{"compound": "CoRh", "space_group": "R-3m", "method": "PBE", "D_calc [g cm⁻³]": 10.45, "mean nearest-neighbour distance [angstrom]": 2.614, "lattice constant a [angstrom]": 2.646, "lattice parameter c [angstrom]": 12.73, "shortest distance between rhodium and a neighbouring atom [angstrom]": 2.614}
{"compound": "alpha-aluminium orthophosphate", "system": "+2% equibiaxial strain in (0001)", "method": "PBE", "V/N [A^3/atom]": 14.2, "experiment": "unstrained AlPO4 (P3221): volume = 12.88 Å³/atom (298 K, diffraction)"}
{"compound": "ordered Hf0.5Ti0.5N", "space_group": "P-6m2", "method": "revPBE", "average DOS within approximately ±0.2 eV of the Fermi level [states/eV per atom]": 0.283}
{"compound": "PbAs2O6", "space_group": "P-31m", "system": "under an applied pressure of 7.5 GPa", "method": "HSE06", "theoretical minimum vertical band gap [eV]": 4.068}
{"compound": "Al4Ni2PtCo", "space_group": "I4/mmm", "system": "-0.5% equibiaxial strain in (001)", "method": "revPBE", "average DOS within approximately ±0.2 eV of the Fermi level [states/eV per atom]": 0.476, "DOS spin polarization near EF [%]": -21.21, "largest local magnetic moment (spin contribution) [Bohr magnetons]": 0.888}
{"compound": "Co3IrGeSi3", "space_group": "R3", "method": "PBE", "V/N [A^3/atom]": 12.0}
{"compound": "ordered W0.75Mo0.25O3", "space_group": "Pmmm", "system": "-0.5% [100] uniaxial strain", "method": "PBE", "energy relative to the unstrained structure [meV atom⁻¹]": 0.690, "uniaxial stress (+ tensile, − compressive) [GPa]": -2.987}
{"compound": "zincblende zinc monoxide", "method": "rigid-ion Morse (force field)", "modulus of rigidity (Hill average) [GPa]": 37.99, "Hill Young's modulus EH [GPa]": 105.2, "C11 [GPa]": 171.8, "C12 [GPa]": 141.4, "C44 [GPa]": 68.87, "Hill-averaged Poisson ratio": 0.384, "experiment": "ZnO (P63mc): Young's modulus = 123.6 GPa (single crystal, 298 K), Poisson's ratio = 0.351 (ceramic, 298 K, 0.5% porosity); ZnO (hexagonal, P63mc): shear modulus = 45 GPa (polycrystal, 293 K)"}
{"compound": "Pb2AlNbO6", "space_group": "P4/mmm", "system": "+3% uniaxial strain along [110], other dimensions held", "method": "HSE06@PBE", "theoretical minimum vertical band gap [eV]": 2.477}
{"compound": "ordered VS0.5Se1.5", "system": "isolated sheet, in the W2SSe3 lattice", "method": "PBEsol", "remark": "doubtful", "WF [eV]": 5.50}
{"compound": "ordered Sn0.25Ge0.75", "space_group": "P63mc", "method": "PBEsol", "lowest optical-branch frequency at the BZ center (negative for an imaginary mode) [cm^-1]": 37.67}
{"compound": "CdCo", "space_group": "P-6m2", "system": "in the CoZn lattice", "method": "PBE", "net spin moment [μB/atom]": 0.52}